Compound & Space group & Case & Functional & Result & lab value \\
\hline
Pt4SiGe3 & Pm & -0.5% biaxial strain in the (100) plane & GGA-PBEsol & lattice constant a 5.743 Å; lattice constant b 3.662 Å; lattice constant c 6.006 Å; density 13.49 g/cm³; mean distance to the nearest neighbour 2.466 Å; shortest distance from Ge to its first shell of neighbours 2.487 Å & - \\
La2TiO5 & Pnma & +1% biaxial strain in the (001) plane & GGA-PBEsol & lattice constant a 11.07 Å; lattice constant b 3.941 Å; lattice constant c 11.21 Å; density 5.509 g/cm³; mean distance to the nearest neighbour 2.061 Å; shortest distance from La to its first shell of neighbours 2.354 Å & La2TiO5 (Pnma): a = 11.009, b = 3.943, c = 11.406 Å (diffraction, on the paper's own axes); unstrained La2TiO5 (Pnma): density 5500 kg/m³, or 5.5 g/cm³ \\
InCu$_{7}$O$_{4}$ & No. 12 & (001) biaxial strain, ε = -1% & r²SCAN & lattice constant a 6.292 Å; lattice constant b 5.909 Å; lattice constant c 9.241 Å; density 6.124 g/cm³; mean distance to the nearest neighbour 1.885 Å; shortest distance from Cu to its first shell of neighbours 1.819 Å & - \\
Ge2As2Te5 & P-3m1 & +1% uniaxial strain along [11-20] & rev-vdW-DF2 & lattice constant a 4.158 Å; lattice constant c 16.56 Å; density 6.211 g/cm³; mean distance to the nearest neighbour 2.915 Å; shortest distance from Ge to its first shell of neighbours 2.954 Å; longest distance from Ge to its first shell of neighbours 2.991 Å & unstrained Ge2As2Te5 (trigonal, P-3m1): a = 4.084, c = 17.01 Å, density 6.3 g/cm³ (X-ray density) \\
WMoSe$_{4}$ & No. 187 & (0001) biaxial strain, ε = -2.4% & rev-vdW-DF2 & lattice constant a 3.223 Å; lattice constant c 13.21 Å; density 8.322 g/cm³; mean distance to the nearest neighbour 2.529 Å; shortest distance from Se to its first shell of neighbours 2.525 Å; longest distance from Se to its first shell of neighbours 2.533 Å & - \\
molybdenum mononitride (MoN) & No. 194 & - & GGA-PBE & lattice constant a 2.859 Å; lattice constant c 11.40 Å; density 9.049 g/cm³; mean distance to the nearest neighbour 2.165 Å; shortest distance from Mo to its first shell of neighbours 2.149 Å; longest distance from Mo to its first shell of neighbours 2.213 Å & MoN (hexagonal): density 9.18 g/cm³ (theoretical (full) density) \\
geikielite (MgTiO3) & R-3 & at 2.5 GPa & r²SCAN & lattice constant a 5.036 Å; lattice constant c 13.78 Å; density 3.956 g/cm³; mean distance to the nearest neighbour 1.900 Å & MgTiO3 (geikielite, ilmenite type, R-3) at ambient pressure: density 3.896 g/cm³ (299 K, X-ray diffraction); MgTiO3 (ilmenite, R-3) at ambient pressure: a = 5.054, c = 13.898 Å (ceramic, hexagonal setting, X-ray diffraction) \\
La2NP & R-3m & -1.5% biaxial strain in the (0001) plane & GGA-PBE & lattice constant a 3.926 Å; lattice constant c 20.16 Å; density 5.973 g/cm³; mean distance to the nearest neighbour 2.767 Å; shortest distance from P to its first shell of neighbours 2.945 Å; longest distance from P to its first shell of neighbours 2.945 Å & - \\
InGa2Al3N6 & P3m1 & - & GGA-PBE & lattice constant a 3.224 Å; lattice constant c 15.82 Å; density 4.891 g/cm³; mean distance to the nearest neighbour 1.937 Å & - \\
Au$_{9}$HgSn$_{2}$ & No. 5 & (001) biaxial strain, ε = +3% & r²SCAN & lattice constant a 9.357 Å; lattice constant b 5.376 Å; lattice constant c 9.608 Å; density 15.90 g/cm³; mean distance to the nearest neighbour 2.844 Å; shortest distance from Sn to its first shell of neighbours 2.828 Å & - \\
CsCrP$_{2}$Se$_{7}$ & No. 5 & -0.5% axial strain in the [100] direction & GGA-PBE & lattice constant a 9.182 Å; lattice constant b 10.31 Å; lattice constant c 7.458 Å; density 3.801 g/cm³; mean distance to the nearest neighbour 2.396 Å; shortest distance from Cr to its first shell of neighbours 2.538 Å & - \\
Pb$_{2}$Fe$_{3}$O$_{5}$ & No. 10 & - & PBE+U & lattice constant a 4.065 Å; lattice constant b 3.627 Å; lattice constant c 10.37 Å; β of the conventional cell 101.3 ° & - \\
ScIn$_{2}$AlO$_{6}$ & No. 146 & at p = 10 GPa & GGA-PBEsol & lattice constant a 5.210 Å; lattice constant c 13.72 Å; density 6.142 g/cm³; mean distance to the nearest neighbour 1.956 Å; shortest distance from O to its first shell of neighbours 1.885 Å; longest distance from O to its first shell of neighbours 2.244 Å & - \\
AuSbSSe & No. 160 & at p = 3 GPa & GGA-PBEsol & lattice constant a 3.948 Å; lattice constant c 23.04 Å; density 6.883 g/cm³; mean distance to the nearest neighbour 2.385 Å; shortest distance from Se to its first shell of neighbours 2.364 Å; longest distance from Se to its first shell of neighbours 2.364 Å & - \\
KLiZnS$_{2}$ & No. 119 & - & GGA-PBEsol & lattice constant a 3.908 Å; lattice constant c 13.08 Å; density 2.919 g/cm³; mean distance to the nearest neighbour 2.573 Å & - \\
MnGeS$_{2}$ & No. 12 & - & GGA-PBE & lattice constant a 6.474 Å; lattice constant b 3.735 Å; lattice constant c 6.535 Å; density 4.275 g/cm³; mean distance to the nearest neighbour 2.616 Å; β of the conventional cell 109.5 ° & - \\
ZrTaCu$_{2}$ & No. 99 & at p = 4 GPa & GGA-PBEsol & lattice constant a 4.412 Å; lattice constant c 9.403 Å; density 10.87 g/cm³; mean distance to the nearest neighbour 2.668 Å; shortest distance from Zr to its first shell of neighbours 2.689 Å; longest distance from Zr to its first shell of neighbours 3.252 Å & - \\
Ti$_{3}$Ni$_{20}$B$_{6}$ & No. 225 & - & GGA-PBE & lattice constant a 10.51 Å & a = 10.577 Å (Cr23C6 type (tau)) \\
Sn$_{5}$SiGe$_{6}$ & No. 157 & (0001) biaxial strain, ε = +2% & GGA-PBE & lattice constant a 7.611 Å; lattice constant c 7.027 Å; density 4.980 g/cm³; mean distance to the nearest neighbour 2.602 Å; shortest distance from Sn to its first shell of neighbours 2.692 Å; longest distance from Sn to its first shell of neighbours 2.757 Å & - \\
TiNbCN & No. 160 & - & GGA-PBEsol & lattice constant a 3.059 Å; lattice constant c 15.11 Å; density 6.787 g/cm³; mean distance to the nearest neighbour 2.145 Å & - \\
alpha-Ti$_{3}$Au & No. 221 & - & GGA-PBEsol & lattice constant a 4.019 Å; density 8.713 g/cm³; mean distance to the nearest neighbour 2.842 Å & a = 4.096 Å (L1_2) \\
LaAlTa$_{2}$O$_{8}$ & No. 5 & (100) biaxial strain, ε = +1% & GGA-PBE & lattice constant a 6.655 Å; lattice constant b 11.93 Å; lattice constant c 5.027 Å; density 6.614 g/cm³; mean distance to the nearest neighbour 1.938 Å; shortest distance from Ta to its first shell of neighbours 1.926 Å & - \\
BaPbHf$_{2}$O$_{6}$ & No. 123 & (001) biaxial strain, ε = -0.8% & r²SCAN & lattice constant a 5.828 Å; lattice constant c 4.174 Å; density 9.341 g/cm³; mean distance to the nearest neighbour 2.236 Å; shortest distance from Ba to its first shell of neighbours 2.914 Å; longest distance from Ba to its first shell of neighbours 2.933 Å & - \\
SiGe & No. 160 & (0001) biaxial strain, ε = +0.8% & GGA-PBEsol & lattice constant a 7.919 Å; lattice constant c 9.598 Å; density 3.851 g/cm³; mean distance to the nearest neighbour 2.395 Å; shortest distance from Ge to its first shell of neighbours 2.408 Å; longest distance from Ge to its first shell of neighbours 2.455 Å & - \\
Na & Im-3m & - & GGA-PBE & lattice constant a 4.199 Å; density 1.031 g/cm³; mean distance to the nearest neighbour 3.636 Å & a = 4.28 Å, density 970 kg/m³ (at STP) \\
Zr$_{2}$FeSe$_{2}$S$_{2}$ & No. 8 & (001) biaxial strain, ε = +0.5% & GGA-PBE & lattice constant a 14.02 Å; lattice constant b 3.743 Å; lattice constant c 6.464 Å; density 5.060 g/cm³; mean distance to the nearest neighbour 2.416 Å; shortest distance from Fe to its first shell of neighbours 2.229 Å & - \\
magnesium germanium nitride (MgGeN$_{2}$) & No. 156 & -1.5% axial strain in the [0001] direction & r²SCAN & lattice constant a 3.218 Å; lattice constant c 5.273 Å; density 4.388 g/cm³; mean distance to the nearest neighbour 1.870 Å; shortest distance from Mg to its first shell of neighbours 1.979 Å; longest distance from Mg to its first shell of neighbours 2.118 Å & unstrained MgGeN2 (Pna21): density 4.41 g/cm³ (X-ray density, X-ray powder diffraction) \\
PdAu$_{2}$Cu & No. 156 & at p = 8 GPa & r²SCAN & lattice constant a 2.770 Å; lattice constant c 8.994 Å; density 15.67 g/cm³; mean distance to the nearest neighbour 2.643 Å; mean distance from the Cu site to its 12 nearest neighbours 2.693 Å & - \\
alpha-silicon nitride & - & (0001) biaxial strain, ε = -1.5% & GGA-PBE & lattice constant a 7.692 Å; lattice constant c 5.709 Å; density 3.185 g/cm³; mean distance to the nearest neighbour 1.729 Å; shortest distance from N to its first shell of neighbours 1.723 Å; longest distance from N to its first shell of neighbours 1.754 Å & unstrained Si3N4 (P31c): a = 7.752, c = 5.619 Å; unstrained Si3N4 (α, P31c): density 3.19 g/cm³ \\
In$_{2}$AsP & No. 156 & - & r²SCAN & lattice constant a 4.238 Å; lattice constant c 6.966 Å; density 5.143 g/cm³; mean distance to the nearest neighbour 2.583 Å; shortest distance from P to its first shell of neighbours 2.566 Å; longest distance from P to its first shell of neighbours 2.581 Å & - \\
ZrMo2O8 & P-3m1 & - & PBE+D3(BJ) & lattice constant a 5.924 Å; lattice constant c 5.830 Å; density 3.853 g/cm³; mean distance to the nearest neighbour 1.792 Å & ZrMo2O8 (monoclinic, C2/c): density 4.771 g/cm³ (powder, X-ray density, X-ray diffraction) \\
Fe2Ni3 & R-3m & +0.75% biaxial strain in the (0001) plane & GGA-PBEsol & lattice constant a 2.485 Å; lattice constant c 30.36 Å; density 8.827 g/cm³; mean distance to the nearest neighbour 2.456 Å; shortest distance from Ni to its first shell of neighbours 2.453 Å; longest distance from Ni to its first shell of neighbours 2.485 Å & - \\